Mg2FeGaAl2O8 (C2221) by r2SCAN+U => volume per atom 9.8 A^3/atom
Y3As2Se (Immm) by r2SCAN+rVV10 => volume per atom 24.2 A^3/atom
Sr2PbSbO6 (P21/c) by r2SCAN+rVV10 => volume per atom 14.4 A^3/atom
Lu4CON2 (R-3m) by r²SCAN => volume per atom 13.8 A^3/atom
Na2AuP (C2/c) by HSE => volume per atom 24.0 A^3/atom
LiBO2 (R-3m) by r²SCAN => volume per atom 10.2 A^3/atom [observed: LiBO2 (P21/c): volume = 9.26 Å³/atom (diffraction)]
Zn4Ga5Al3O16 (R3m) by r²SCAN => volume per atom 10.0 A^3/atom
MnCu5AgBe3 (P4mm) by r²SCAN => volume per atom 11.0 A^3/atom
(NO)(PF6) (P1) by r2SCAN+rVV10 => volume per atom 11.3 A^3/atom
Zn2P2S (I-4m2) by r2SCANh => volume per atom 20.6 A^3/atom
Mn2OsN (P-6m2) by OFR2 => volume per atom 9.9 A^3/atom
La2TeI2 (R-3m) by r2SCAN+rVV10 => volume per atom 38.6 A^3/atom
ZnBPO (R3m) by r²SCAN => volume per atom 12.0 A^3/atom
Sr2HgGe (Fm-3m) by r²SCAN => volume per atom 29.7 A^3/atom
MgNb6O16 (P1) by r²SCAN => volume per atom 12.0 A^3/atom
rhombohedral Ca3SiO5 by r²SCAN => volume per atom 13.6 A^3/atom [observed: volume = 13.10 Å³/atom (diffraction)]
SbBr4 (Fd-3m) by r2SCAN+rVV10 => volume per atom 34.5 A^3/atom
LiZnGaAs2 (Fdd2) by r²SCAN => volume per atom 19.4 A^3/atom
Fe(OH)F (R3m) by r2SCAN+rVV10 => volume per atom 10.4 A^3/atom
C14 Laves phase ScTc2 (P63/mmc) by r²SCAN => volume per atom 16.8 A^3/atom
BaSnGe (Pnma) by r²SCAN => volume per atom 33.8 A^3/atom
Cs2VO3 (Cmcm) by r2SCAN+U => volume per atom 22.7 A^3/atom
K4Pd2TeSe2S (Pmm2) by vdW-DF3-opt2 => volume per atom 27.0 A^3/atom
Ti8C7 (Fm-3m) by r²SCAN => volume per atom 10.8 A^3/atom
KNiF5 (P21) by r²SCAN => volume per atom 13.2 A^3/atom
V6Pd2Au7N3 (P-3m1) by r²SCAN => volume per atom 13.7 A^3/atom
Rh2Ir (I41/amd) by r²SCAN => volume per atom 13.9 A^3/atom
La2Si2O7 (Pnma) by r²SCAN => volume per atom 14.7 A^3/atom [observed: La2Si2O7 (P-1): volume = 13.17 Å³/atom (diffraction)]
TlScTi7O16 (P1) by r2SCANh => volume per atom 15.4 A^3/atom
AgAu3I4 (C2) by HSEsol => volume per atom 33.4 A^3/atom
TaWB (Ima2) by GGA-PBEsol => volume per atom 12.7 A^3/atom
SrNdGaGeO6 (P21) by r²SCAN => volume per atom 11.3 A^3/atom